{"formula": "GaSb", "sg": "I-4m2", "xc": "DFT (PBEsol)", "remark": "doubtful: it includes the strain energy of another functional's geometry", "energy difference ΔE with respect to the zincblende phase [meV/atom]": 135.9}
{"formula": "calcium manganese telluride (CaMn₃Te₄)", "sg": "P3̄m1", "xc": "PET-OMat-S (machine-learned potential)", "remark": "not the ground state", "volume per atom [Å^3/atom]": 25.8}
{"formula": "W₃Ge₂Si₄", "sg": "Fmm2", "xc": "MACE-MPA-0 (machine-learned potential)", "volume per atom [Å^3/atom]": 14.1}
{"formula": "Ge3Si3N8", "sg": "R3", "case": "+0.5% uniaxial strain along [0001]", "xc": "DFT (PBE)", "CBM effective mass [m_0]": 0.33}
{"formula": "Sn₃SiO₈", "sg": "R3̄", "case": "+1.5% biaxial strain parallel to (101̄0)", "xc": "HSE06@PBE", "calculated bandgap energy [eV]": 2.22}
{"formula": "α-Ga₂O₃", "sg": "R3̄c", "case": "at a pressure of 3 GPa", "xc": "HSE06@PBE", "calculated lowest direct bandgap [eV]": 4.830, "lab value": "Ga2O3 (α (corundum), R-3c) at ambient pressure: smallest direct gap = 5.3 eV"}
{"formula": "scheelite-type SmAsO₄", "case": "-3.6% [100] uniaxial strain, lateral dimensions fixed", "xc": "MACE-MPA-0 (machine-learned potential)", "E(ε) − E(0) [meV/atom]": 12.77, "uniaxial stress σ (positive in tension) [GPa]": -9.091}
{"formula": "Fe2SSe", "sg": "P21/m", "case": "-3% uniaxial strain along [100]", "xc": "DFT (PBEsol)", "remark": "doubtful", "DOS near E_F (about ±0.2 eV) [states/eV per atom]": 0.432, "degree of spin polarisation around E_F [%]": 25.63}
{"formula": "sodium telluride (Na₂Te₃)", "sg": "Cmce", "xc": "PBE+D3", "remark": "doubtful: it relaxed to a cell whose proportions differ from the given one's by over 8%", "volume per atom [Å^3/atom]": 31.0}
{"formula": "indium aluminum oxide (InAlO₃)", "sg": "Cm", "case": "-2.25% [001] uniaxial strain, lateral dimensions fixed", "xc": "DFT (r2SCAN)", "remark": "doubtful", "hole effective mass m_h* harmonically averaged over directions [m_0]": 2.908}
{"formula": "lead scandium tantalum oxide (Pb₂ScTaO₆)", "sg": "Pmm2", "xc": "MACE-MPA-0 (machine-learned potential)", "remark": "without LO-TO splitting", "highest-frequency Γ mode without LO–TO splitting [cm-1]": 704, "lab value": "Pb2ScTaO6 (Fm-3m): highest zone-centre phonon = 830 cm⁻¹ (Raman scattering)"}
{"formula": "Ge₂TeSe", "sg": "R3m", "case": "ε_biax = -3% in the (0001) plane, all other strains zero", "xc": "DFT (PBEsol)", "average nearest-neighbor distance ⟨d_NN⟩ [Å]": 2.712, "minimum distance from Ge to its nearest neighbors [Å]": 2.645, "longest center-to-vertex distance in the Ge coordination polyhedron [Å]": 3.022}
{"formula": "NaLaRu2O6", "sg": "P4/mmm", "xc": "DFT (PBEsol)", "net magnetization [μB per atom]": 0.09}
{"formula": "Pt₃SSe₅", "sg": "P3m1", "xc": "PBE+D3(BJ)", "volume per atom [Å^3/atom]": 19.3}
{"formula": "W3MoO12", "sg": "P4/mmm", "case": "+1.2% biaxial strain in the (110) plane", "xc": "RPBE", "remark": "doubtful: the gap is so narrow that the bands may be crossed or inverted", "calculated bandgap energy [eV]": 0.14}
{"formula": "titanium niobium nitride (TiNbN₂)", "sg": "Pmm2", "xc": "DFT (LDA)", "DOS near E_F (about ±0.2 eV) [states/eV per atom]": 0.617, "mean Fermi velocity ⟨v_F⟩ [10⁵ m/s]": 2.796}